Simulation summary

According to HSE06, the point defect Te(Cd)× (site 2 of 6) in Cd6S2SeTe3 (P3m1) (36-atom supercell, referenced to the pure elements) has a formation energy of 3.03 eV.
At the r2SCAN level, ordered Mg0.5Cd0.5Te(010) (Cm) (9.2 Å thick film) shows an ionization potential of 5.87 eV.
According to r2SCAN, intermetallic La12InSn3 (P4/mmm) has a lattice constant a of 5.052 Å and a lattice constant c of 20.21 Å.
According to optB88-vdW, the point defect v(Al)× (next to 10 Al and 1 Ni) in intermetallic RuNiAl12 (Amm2) (42-atom supercell, referenced to the pure elements) (remark: doubtful: it includes the strain energy of another functional's geometry) has a formation energy of -0.86 eV.
According to HSE03, B2 ScCo(110) (13.0 Å thick film) has a net magnetic moment of 0.40 μB per atom.
At the PBEsol level, O substituting for F in RaFAt (P4/nmm) (1 in 8) (remark: doubtful: the moment doesn't fit the electron count, so bands are partly filled on this k-mesh) shows a net spin moment of the cell of 0.557 μB and a largest spin moment on one atom of 0.202 μB.
According to HSE06@PBE, the (010) surface of MgZnO2 (Pmc21) (5.6 Å film) has a theoretical smallest direct gap of 3.802 eV. In experiments on MgZnO2 (alloy, P63mc), the band gap is 4.5 eV (film).
According to PBEsol, Nb2Ru2CN (Imma) has a density of states within about 0.4 eV of the Fermi level of 0.677 states/eV per atom, a shear modulus (Hill average) of 170.6 GPa, a Young's modulus (Hill average) of 431.1 GPa, a highest zone-centre vibration of the computed cell of 711.5 cm⁻¹, a Poisson's ratio (Hill average) of 0.263 and a longitudinal speed of sound in a polycrystal of 7.427 km/s.
At the MACE-MPA-0 (machine-learned potential) level, Ti3Fe3AsP2 (P-62m) shows a shear modulus (Hill average) of 88.06 GPa, a Young's modulus (Hill average) of 229.1 GPa, an elastic constant C11 of 314.2 GPa, an elastic constant C12 of 106.2 GPa, an elastic constant C13 of 151.8 GPa and an elastic constant C33 of 275.1 GPa.
At the HSE06 level, the (100) surface of GeSiCSn (Pmm2) (16.2 Å film) (remark: doubtful: it includes the strain energy of another functional's geometry) shows a surface energy of 0.59 J/m².
According to r²SCAN+SOC, the point defect v(Nb)× in La2Nb2O5S2 (I4/mmm) (supercell size: 33 atoms) has a density of states within about 0.4 eV of the Fermi level of 0.077 states/eV per atom.
According to r2SCAN, the point defect Pb(Ir) (site 2 of 2) in intermetallic FeIr3 (P4/mmm) (1 of 24 replaced) has a substitution energy of 1.72 eV.
At the r2SCAN level, the point defect v(Pd)× in Zr2PdSi2 (zirconium palladium silicide) (Immm) (supercell size: 35 atoms) shows a mean outward shift of the defect site's first shell of neighbours of -0.108 Å and a largest shift of a host atom of 0.118 Å.
At the BLYP level, intermetallic Ni2Sn3(10-11) (R-3c) (10.5 Å thick film) shows a work function of 3.86 eV.
According to r²SCAN+rVV10, the (100) surface plane of MgNi2Si2 (magnesium nickel silicide) (I4/mmm) (7.6 Å thick film) has a surface energy of 1.66 J/m².
At the r²SCAN+rVV10 level, Y2ZnMnO6 (yttrium zinc manganese oxide) (C2/m) shows a largest spin moment on one atom of 2.621 μB.